ordered In0.5Ga0.5N (P3m1)
functional: DFT (LDA)
calculated band gap: 0.35 eV
observed: In0.5Ga0.5N (alloy, wurtzite, P63mc): band gap 1.75 eV (film, 295 K, optical absorption)